O$_5$PTa (space group P4/nmm, #129) was studied in HSE06, where its calculated lowest direct band-gap energy E$_{dir}$ equals 5.954 eV.
Ti$_4$TaV$_3$Mn$_2$ intermetallic (space group Amm2, #38) (+1% axial strain in the [100] direction) was studied in r²SCAN, where its lowest zone-center optical phonon frequency (negative if imaginary) equals 82.77 cm⁻¹.
Within HSE06, TaNbZn2 (space group P4/mmm) (remark: doubtful) is found to have a Fermi-surface average of v$_F$ of 7.200 10⁵ m/s.
Within r²SCAN, RbMgAgTe2 (space group I-4m2) is found to have a volume per atom of 32 Å³/atom.
Na2LiSbS4 (space group P-42m) was studied in optB86b-vdW, where its lowest zone-center optical phonon frequency (negative if imaginary) equals -34.27 cm⁻¹.
Within PET-MAD-S 1.6 (machine-learned potential), spinel Mg$_2$O$_4$Si (-3% axial strain in the [111] direction) is found to have a strain energy E$_s$ of 8.802 meV atom⁻¹ and a uniaxial stress (+ tensile, − compressive) of -10.07 GPa.
Within r²SCAN, Fe$_3$Ge (iron germanide) (space group Pm$\bar{3}$n, #223) is found to have an electronic DOS in a window of about ±0.2 eV centered on the Fermi energy of 0.374 states/eV per atom, a DOS spin polarization near E$_F$ of -29.29 % and a largest atomic spin magnetic moment of 2.801 μ_B. In the lab, Fe3Ge (Pm-3m) shows an ordered moment of 2.2 μB (for Fe, by magnetisation measurements).
MgCdZn$_2$O$_4$ (magnesium cadmium zinc oxide) (space group Pmm2, #25) was studied in rVV10, where its polycrystalline shear modulus in the Voigt-Reuss-Hill approximation equals 33.58 GPa, its Young's modulus E in the Hill approximation equals 91.90 GPa, its ν$_{VRH}$ equals 0.368, its v$_L$ (polycrystal) equals 5.582 km/s and its S-wave velocity of the polycrystalline material equals 2.549 km/s.
YSc$_2$AlN$_4$ (yttrium scandium aluminum nitride) (space group Cmmm, #65) ((010) plane strained biaxially by +1.2%) was studied in PBEsol, where its volume per atom equals 11 Å³/atom.
Within BEEF-vdW, RbInO$_2$ (rubidium indium oxide) (space group R$\bar{3}$m, #166) (remark: without LO-TO splitting) is found to have an ω$_{max}$(Γ) of 443 cm⁻¹.
ordered Rb$_{0.5}$K$_{0.5}$H (space group R3m, #160) was studied in vdW-DF (remark: without LO-TO splitting), where its ω$_{max}$(Γ) equals 770 cm⁻¹.
Within r²SCAN, CsKAuSb (cesium potassium gold antimonide) (space group Ama2, #40) is found to have a volume per atom of 39 Å³/atom.
HfNbC (hafnium niobium carbide) (space group Pmn2$_1$, #31) was studied in PBEsol, where its electronic DOS in a window of about ±0.2 eV centered on the Fermi energy equals 0.408 states/eV per atom, its orientationally averaged unscreened plasma frequency equals 3.596 eV and its bulk resistivity × MFP, directional mean equals 16.89 10⁻¹⁶ Ω m².
Within PBEsol, ordered Sn$_{0.25}$Si$_{0.75}$ (space group P2/m, #10) is found to have a compression modulus of 73 GPa.
Within r²SCAN, O$_6$Ru$_2$Si (space group P$\bar{3}$1m, #162) (remark: without LO-TO splitting) is found to have an ω$_{max}$(Γ) of 844 cm⁻¹.
Sr$_2$RhAg intermetallic (space group P4/mmm, #123) was studied in PBEsol (remark: doubtful), where its electronic DOS in a window of about ±0.2 eV centered on the Fermi energy equals 0.275 states/eV per atom.
ScSe$_3$Si (space group R$\bar{3}$, #148) was studied in MS2 (remark: doubtful: it includes the strain energy of another functional's geometry), where its ΔH$_f$ equals -1.1 eV per atom.
BaZn$_4$Si$_3$ (barium zinc silicide) (space group P4/mmm, #123) was studied in r²SCAN, where its mass density equals 5.300 g/cm³, its average distance from each atom to its closest neighbor equals 2.637 Å, its unit cell dimension a equals 4.427 Å, its c lattice constant equals 7.723 Å and its average Ba-site bond length (16 nearest neighbors) equals 3.357 Å.
KLiCdS$_2$ (potassium lithium cadmium sulfide) (space group I$\bar{4}$m2, #119) was studied in TASK, where its orientationally averaged effective hole mass (harmonic average) equals 1.181 m0.
Within PBEsol+DMFT, BaRh$_2$O$_6$ (barium rhodium oxide) (space group P$\bar{3}$1m, #162) is found to have a largest lasting magnetic moment of any d shell in the paramagnetic regime of 0.185 μ_B, a maximum equal-time d-shell moment of 1.470 μ_B and a quasiparticle mass enhancement 1/Z of 1.151.
Sr$_2$Rh$_3$Sn intermetallic (space group R$\bar{3}$m, #166) was studied in WC, where its calculated energy gap equals 0.0 eV.
CSi$_3$ (space group P$\bar{3}$m1, #164) (uniaxial strain ∥ [11$\bar{2}$0]: +3%, transverse dimensions constant) was studied in MEAM (force field) (remark: without LO-TO splitting), where its ω$_{max}$(Γ) equals 798 cm⁻¹.
NiYSe (nickel yttrium selenide) (space group Amm2, #38) was studied in PBEsol, where its compression modulus equals 116 GPa.
Within PBEsol, HfPdAl$_2$ intermetallic (space group P4/mmm, #123) (remark: without LO-TO splitting) is found to have an ω$_{max}$(Γ) of 328 cm⁻¹.
BiScSeTe$_2$ (space group R$\bar{3}$m, #166) was studied in rVV10 (remark: without LO-TO splitting), where its ω$_{max}$(Γ) equals 224 cm⁻¹.
TiAlSi (space group Cmcm) was studied in LDA, where its ΔH$_f$ equals -0.6 eV per atom.
InBiSe (indium bismuth selenide) (space group P2$_1$/m, #11) was studied in r²SCAN+rVV10, where its ΔH$_f$ equals -0.4 eV per atom.
Mg$_2$TiZn$_6$ intermetallic (space group P6/mmm, #191) was studied in BEEF-vdW, where its electronic DOS in a window of about ±0.2 eV centered on the Fermi energy equals 0.559 states/eV per atom.
Within PET-OMAD-S (machine-learned potential), NaZr$_2$BiTe$_2$ (sodium zirconium bismuth telluride) (space group R$\bar{3}$m, #166) (at 3 GPa) (remark: doubtful: it relaxed to a cell whose proportions differ from the given one's by over 8%; without LO-TO splitting) is found to have an ω$_{max}$(Γ) of 227 cm⁻¹.
Within r²SCAN+rVV10, CoNi$_2$Ga intermetallic (space group P4/mmm, #123) (-1% axial strain in the [001] direction) is found to have a volume per atom of 11 Å³/atom.
Within optB88-vdW, Nb$_8$Ni$_3$Ru intermetallic (space group C2/m, #12) ((001) plane strained biaxially by -1%) is found to have a calculated energy gap of 0.0 eV.
HfZr$_3$Nb$_2$N$_6$ (hafnium zirconium niobium nitride) (space group P$\bar{6}$m2, #187) was studied in PET-MAD-S 1.6 (machine-learned potential), where its ΔH$_f$ equals -1.8 eV per atom.